Simulation summary

HfS2 [P2_1/c] was studied in DFT (PBEsol) (remark: without LO-TO splitting), where its highest optical phonon frequency at Γ equals 404 1/cm. As measured, HfS2 (1T, P-3m1) has a highest zone-centre phonon of 337.4 cm⁻¹ (single crystal, 300 K, Raman scattering).